At the DFT-HSE06 level, β-HgS (F-43m) shows a volume of 25.9 Å³/atom. Experiment gives it a volume of 25.05 Å³/atom (diffraction).
At the PET-MAD-S 1.6 (machine-learned potential) level, tetragonal CaSiN2 (I-42d) shows a volume of 12.0 Å³/atom. Experiment gives CaSiN2 (Pbca) a volume of 12.11 Å³/atom (150 K, diffraction).
At the DFT-PBEsol level, rhombohedral AlGa4PAs4 (R3m) (at 2 GPa) shows a volume of 21.6 Å³/atom.
According to DFT-HSE06, orthorhombic Ba2Cd2In (Immm) has a volume of 35.5 Å³/atom.
At the BEEF-vdW level, orthorhombic TaWN2 (Cmc21) shows a volume of 10.7 Å³/atom.
At the DFT-PBEsol level, cubic CaYIr4 (F-43m) shows a volume of 17.5 Å³/atom.
At the HISS level, rhombohedral BaSrSbI (R3m) shows a volume of 43.1 Å³/atom.
According to SevenNet-l3i5 (machine-learned potential), rhombohedral CuHfAs2 (R-3m) (remark: doubtful: it relaxed to a cell whose proportions differ from the given one's by over 8%) has a volume of 18.3 Å³/atom.